First-principles data

MgCdS2 (space group P3m1), (11-20) surface, 12.2 Å film by PBE+D3 → calculated band gap 2.33 eV
ordered Al0.5In0.5Sb (space group P-4m2) by PW91 → calculated band gap 0.49 eV
MoWGe2Si2 (010) (space group Amm2), 4.6 Å film by PBE → calculated band gap 0.00 eV
beta-AlGaO3 (001), 5.5 Å film by HSE06@PBE → calculated band gap 3.87 eV [experiment: AlGaO3 (alloy, R-3c): band gap 6.45 eV (film, XPS energy-loss onset)]
GeSi2N4 (010) (space group P2_1/m), 4.4 Å film by HSE06 → calculated band gap 1.74 eV
CdCl2-type MgCl2, atomically thin sheet, 1 layer by r2SCAN → calculated band gap 7.00 eV [experiment: bulk MgCl2 (R-3m): band gap 9.2 eV]
tarbuttite (HZn2PO5) by PBEsol → calculated band gap 3.35 eV
Cd4MgSSe4 (100) (space group Imm2), 6.4 Å film by PBE+D3 → calculated band gap 1.73 eV